Computed values

1. VMoS<sub>2</sub>Te<sub>2</sub> (space group R3m): r²SCAN+D3(BJ) volume 21.5 Å3/atom
2. cubic CsPbCl3 (space group Pm-3m): GGA-PBEsol VRH Poisson's ratio 0.324, longitudinal sound speed in the polycrystalline material 3.046 km s⁻¹, speed of sound (shear waves, polycrystal) 1.554 km s⁻¹, Debye temperature from elastic constants 158.1 K; vs lab value: Poisson's ratio 0.373 (cubic perovskite, single crystal, 323 K, isotropic Hill average from single-crystal elastic constants, ultrasonic pulse), longitudinal speed of sound 2.594 km/s (cubic perovskite, single crystal, 323 K, isotropic Hill average from single-crystal elastic constants, ultrasonic pulse), transverse speed of sound 1.166 km/s (cubic perovskite, 323 K, isotropic Hill average from single-crystal constants, pulse ultrasonic elastic constants), Debye temperature 119 K (cubic perovskite, single crystal, 323 K, from elastic constants, isotropic Hill average from single-crystal elastic constants, ultrasonic pulse)
3. K<sub>3</sub>Nb<sub>2</sub>S<sub>11</sub> (space group C2/c): GGA-PBEsol formation energy per atom -0.89 eV atom⁻¹
4. Mg<sub>3</sub>Pb<sub>3</sub>Se<sub>2</sub>Te<sub>4</sub> (space group P3m1): GGA-PBEsol theoretical smallest direct gap 0.896 eV
5. B-Ta2O5 (space group C2/c), -4.5% uniaxial strain along [100]: evGW@r²SCAN theoretical smallest direct gap 5.787 eV; vs lab value: unstrained Ta2O5 (Amm2): band gap 4.0 eV (powder, diffuse reflectance)
6. TiAg<sub>6</sub>Al (space group Pmm2): r²SCAN magnetization M 0.11 μB/atom
7. Ca<sub>3</sub>Cu<sub>2</sub>O<sub>5</sub> (space group Immm), +0.5% biaxial strain parallel to (010): PET-MAD-S 1.6 (machine-learned potential) volume 12.2 Å3/atom
8. Co<sub>4</sub>Pt<sub>3</sub>Mn<sub>2</sub> (space group C2/m), -2.4% biaxial strain parallel to (001): HSE06 DOS within ~0.2 eV of E<sub>F</sub> 0.305 states/eV per atom, spin polarisation near the Fermi level -30.13 %, largest local magnetic moment (spin contribution) 3.903 μB
9. Co<sub>4</sub>PtPd<sub>2</sub>Ni<sub>3</sub> (space group P4mm), 15 GPa: GGA-PBEsol volume 11.2 Å3/atom
10. MnIrCoGe (space group F-43m): r²SCAN DOS within ~0.2 eV of E<sub>F</sub> 0.248 states/eV per atom, mean carrier speed at the Fermi energy 6.340 10⁵ m/s, spin polarisation near the Fermi level 82.32 %, Voigt–Reuss–Hill shear modulus 79.38 GPa, polycrystalline Young's modulus (Hill) 212.1 GPa, second-order elastic constant C<sub>11</sub> 278.3 GPa
11. tetrataenite (NiFe), +4.5% shear, axes [001] and [110]: HSE12s magnetization M 2.00 μB/atom; vs lab value: unstrained NiFe (alloy, Fm-3m): saturation moment per atom 1.64 μB (magnetic induction)
12. GaAl<sub>4</sub>BP<sub>6</sub> (space group Cm): r²SCAN formation energy per atom -0.54 eV atom⁻¹
13. NiFe<sub>2</sub>Se<sub>4</sub> (space group C2/m): r²SCAN (remark: doubtful) minimum first-shell distance around Fe 2.451 angstrom, maximum first-shell bond length around iron 3.030 angstrom
14. La2Rh4IrAs3 (space group P-4m2): HSE06 theoretical bandgap 0.00 eV
15. C6H6Te6 (space group P21/c): r²SCANh theoretical smallest direct gap 2.620 eV
16. WMo<sub>2</sub>Pt (space group Amm2): PET-MAD-S 1.6 (machine-learned potential) (remark: without LO-TO splitting) highest phonon wavenumber at q = 0 (without LO–TO splitting) 215 cm^-1
17. Ba3GeO (space group Pnma), +3.6% shear strain between [001] and [100]: GGA-PBEsol strain-induced change in total energy 2.655 meV atom⁻¹, σ<sub>shear</sub> 0.790 GPa
18. Mg<sub>4</sub>BC (space group P-3m1), P-3m1 ordered phase, 100% dissimilar pairs: HSE12s DOS within ~0.4 eV of E<sub>F</sub> 0.258 states/eV per atom
19. ScHfAu<sub>4</sub>Si<sub>2</sub> (space group Amm2), cell parameters taken from ScHfPt<sub>4</sub>Si<sub>2</sub>: SevenNet-0 (machine-learned potential) K<sub>0</sub> 202 GPa
20. Al<sub>6</sub>SbAs<sub>5</sub> (space group R3): HSE06 formation energy per atom -0.56 eV atom⁻¹
21. AgCuZnSnTe4 (space group Aem2): GGA-PBEsol volume 29.6 Å3/atom
22. SmTi<sub>2</sub>AlN (space group P4/mmm): PET-OMat-S (machine-learned potential) second-order elastic constant C<sub>44</sub> 42.21 GPa, VRH Poisson's ratio 0.281, longitudinal sound speed in the polycrystalline material 5.952 km s⁻¹, speed of sound (shear waves, polycrystal) 3.284 km s⁻¹, Debye temperature from elastic constants 421.9 K
23. LaMnSbO<sub>6</sub> (space group P312), 9 GPa: PBEsol+U magnetization M 0.33 μB/atom
24. CuPt-ordered Ga<sub>2</sub>PAs, 0.5 GPa: GLLB-SC CBM effective mass 0.12 mₑ